K3NiF6 in I4/mmm was studied in r2SCAN+U (remark: the magnetic order is undecided), where its magnetization M equals 0.10 μB per atom. AgScTe2 in #166 was studied in r2SCAN meta-GGA, where its formation energy equals -0.87 eV atom⁻¹. Within HSE06 hybrid DFT, Hf2Co2SbAs in #122 is found to have a theoretical E_g (direct) of 1.59 eV. BaClF in Pnma was studied in r2SCAN0, where its formation energy equals -3.69 eV atom⁻¹. InBi in #129 was studied in r2SCAN+rVV10, where its V/N equals 30.5 Å3/atom. In experiments on it, the volume is 29.88 Å³/atom (diffraction). HfGeO4 in #88 was studied in DFT (PBE), where its ρ equals 8.20 g/cm³, its energy relative to the most stable decomposition products equals -8 meV per atom and its atomisation energy per atom equals 6.31 eV atom⁻¹. Rh4SbTe7 in #146 was studied in r2SCAN meta-GGA, where its theoretical VBM–CBM gap equals 0.00 eV. Within DFT (PBE), NbMo4Si3 in #12 is found to have a formation energy of -0.46 eV atom⁻¹. Within DFT (PBE), Ti2B2N in #166 (spin-unpolarized) is found to have a shear modulus of elasticity of 225 GPa and a Young's modulus E of 524 GPa. Within r2SCAN meta-GGA, Sc3Ni2CuAl3 in #189 is found to have a V/N of 15.9 Å3/atom. MnCo2Ga2 in P-3m1 was studied in r2SCAN meta-GGA, where its V/N equals 13.8 Å3/atom. Ca2CdPb in #225 was studied in DFT (PBE), where its magnetization M equals 0.00 μB per atom. Mg3Co2H12 in #115 was studied in r2SCAN meta-GGA, where its formation energy equals -0.26 eV atom⁻¹. ZrNbI4Br in #2 was studied in r2SCAN+D4, where its formation energy equals -0.98 eV atom⁻¹. BaS2 in #15 was studied in DD-r2SCANH with spin-orbit coupling, where its DD-r2SCANH minimum direct gap minus fundamental gap equals 0.02 eV. La5C2Te4 in #87 was studied in DFT (PBEsol), where its formation energy equals -1.25 eV atom⁻¹. Within r2SCAN meta-GGA, Ce3Ru7Si6 in #65 is found to have a magnetization M of 0.18 μB per atom. CdMn2O3 in Imm2 was studied in r2SCAN+U, where its formation energy equals -1.71 eV atom⁻¹. Within r2SCAN+rVV10, Gd3AgO5 in #160 is found to have a V/N of 15.7 Å3/atom. Within r2SCAN+rVV10, Cs2BaSrBi2 in P4/nmm is found to have a formation energy of -0.90 eV atom⁻¹. Mn7Rh3 in #109 was studied in r2SCAN meta-GGA, where its ρ equals 8.23 g/cm³, its energy relative to the most stable decomposition products equals 4 meV per atom, its atomisation energy per atom equals 4.25 eV atom⁻¹ and its electronic DOS g(E_F) equals 0.35 per eV per atom. Within r2SCAN meta-GGA, MoCo2Be20 in #227 is found to have a V/N of 8.7 Å3/atom. TlSbO2 in #99 was studied in rev-vdW-DF2, where its formation energy equals -1.08 eV atom⁻¹. Within HSEsol, SnBrCl in #62 is found to have a V/N of 27.3 Å3/atom. TaBeB2 in #63 was studied in r2SCAN meta-GGA, where its V/N equals 8.8 Å3/atom. C11b Hf2Cu was studied in r2SCAN meta-GGA, where its theoretical VBM–CBM gap equals 0.00 eV. Within r2SCAN meta-GGA, K3W2Cl9 in #155 is found to have a ρ of 3.01 g/cm³, an energy relative to the most stable decomposition products of 65 meV per atom and an atomisation energy per atom of 3.66 eV atom⁻¹. Within HSE06 hybrid DFT, HfO2 in #18 is found to have a theoretical E_g (direct) of 5.85 eV. Measurements on HfO2 (phase not stated) find a smallest direct gap of 5.9 eV. CaBePN3 in #33 was studied in r2SCAN meta-GGA, where its formation energy equals -1.22 eV atom⁻¹. EuAu2F8 in #97 was studied in r2SCAN meta-GGA, where its energy cost of F2 loss equals 3.14 eV per molecule and its mass of F2 liberated in step 1 per unit mass of starting material equals 13.6 %. TlAu2(CN)3 in #8 was studied in r2SCAN meta-GGA, where its V/N equals 19.7 Å3/atom. Within r2SCAN meta-GGA, Ba2HgP2 in #36 is found to have an electronic part of the relative permittivity at the r²SCAN level of 10.35.